{"compound": "Fe4Pt3Ni", "space_group": "P4/mmm", "method": "PET-OMat-S (machine-learned potential)", "remark": "without LO-TO splitting", "ω_max(Γ) [cm^-1]": 281}
{"compound": "Sc4Au2AgGa(11-20)", "space_group": "R-3m", "system": "9.5 Å slab", "method": "r²SCAN", "work function [eV]": 3.8}
{"compound": "InGa2AlO6(11-20)", "space_group": "R-3", "system": "10.3 Å slab", "method": "TM", "calculated bandgap [eV]": 2.3}
{"compound": "corundum-type titanium(III) oxide", "space_group": "R-3c", "system": "Nb_Ti, 1 out of 16", "method": "r²SCAN", "lattice parameter a [Å]": 5.094, "c-axis lattice parameter [Å]": 13.88, "⟨dNN⟩ (dopant site, 6-fold coordination) [Å]": 2.105, "change in cell volume per atom [%]": 0.827}
{"compound": "Ge3Bi2Te6", "space_group": "Cm", "system": "Sb substituting for Te (site 4 of 6), 1 in 18", "method": "rVV10", "energy of substitution [eV]": 0.4}
{"compound": "A15 Nb3Si", "space_group": "Pm-3n", "system": "Mg_Si, 1 out of 8", "method": "HSE", "density of states within about 0.4 eV of the Fermi energy [states/eV per atom]": 0.855}
{"compound": "Y2Pd4Ga3Ge", "space_group": "P-4m2", "system": "neutral V_Pd (site 3 of 3), calculated in a cell of 30 atoms", "method": "r²SCAN", "density of states within about 0.4 eV of the Fermi energy [states/eV per atom]": 0.488}
{"compound": "niobium dioxide (NbO2)", "space_group": "P-1", "method": "r²SCAN", "E_f [eV per atom]": -2.8, "experiment": "NbO2 (I): formation enthalpy = -794.96 kJ/mol (single crystal, 298.15 K, oxygen bomb calorimetry)"}
{"compound": "LaAuO(1 0 1)", "space_group": "P4/nmm", "system": "7.0 Å slab", "method": "MS-PBEl", "valence band maximum below the vacuum level [eV]": 3.8}
{"compound": "AgBi3S5", "space_group": "C2/m", "method": "r²SCAN", "lattice parameter a [Å]": 13.58, "lattice parameter b [Å]": 4.036, "c-axis lattice parameter [Å]": 16.56, "experiment": "a = 13.305, b = 4.042, c = 16.417 Å (X-ray diffraction, on the paper's own axes)"}
{"compound": "MgLaYAg", "space_group": "P4mm", "system": "(110) surface, 10.6 Å film", "method": "WC", "work function [eV]": 3.3}
{"compound": "Hf2Co2Pt2ZnAl", "space_group": "P-4m2", "method": "GGA-PBEsol", "lattice parameter a [Å]": 4.391, "c-axis lattice parameter [Å]": 6.148}